Task: estimate the r2SCAN+U result for Li4Fe4MoO10 [C2/m].
Answer: average volume per atom 10 Å3/atom

Q: What does r2SCAN+rVV10 give for ReLaCs<sub>2</sub>O<sub>6</sub> [Fm-3m]?
A: The average volume per atom is 16 Å3/atom.

Task: estimate the r2SCAN result for Hf5Pt3C [P63/mcm].
Answer: enthalpy of formation -1.0 eV/atom

Task: estimate the vdW-DF3-opt2 result for CdLiI<sub>3</sub> [P3m1].
Answer: magnetization M 0.0 μB/atom

Q: What does r2SCAN give for Ge$_2$NaO$_6$Sc [C2/c]?
A: The density is 4.13 g cm⁻³, the decomposition energy (negative if stable) is -29 meV atom⁻¹ and the cohesive energy per atom is 5.42 eV/atom.

Q: What does r2SCAN+rVV10 give for Sn<sub>2</sub>PbBr<sub>6</sub> [C2/m]?
A: The enthalpy of formation is -0.9 eV/atom.

Q: What does r2SCAN give for LiLa2ReO6 [P21/c]?
A: The theoretical electronic band gap is 0.4 eV.

Task: estimate the PBE result for Ga<sub>6</sub>Cu<sub>11</sub>La<sub>2</sub> [R-3m].
Answer: density 7.87 g cm⁻³, decomposition energy (negative if stable) 41 meV atom⁻¹, cohesive energy per atom 3.56 eV/atom and total DOS at the Fermi energy 0.45 per eV per atom

Task: estimate the HSEsol result for NaCl-type thallium iodide.
Answer: enthalpy of formation -0.7 eV/atom
In experiments on TlI (Cmcm), the formation enthalpy is -123.8 kJ/mol (298 K).

Q: What does r2SCAN+D4 give for 2H-tantalum disulfide [P6<sub>3</sub>/mmc]?
A: The enthalpy of formation is -1.2 eV/atom.
Experiment gives it a formation enthalpy of -354 kJ/mol, or -1.223 eV/atom (powder, Kubaschewski's thermochemical tables).

Q: What does r2SCAN give for Ir<sub>2</sub>LaLiH<sub>6</sub> [Fm-3m]?
A: The enthalpy of formation is -0.5 eV/atom.

Q: What does r2SCAN give for CoCr2Se4 [C2/m]?
A: The theoretical electronic band gap is 0.4 eV.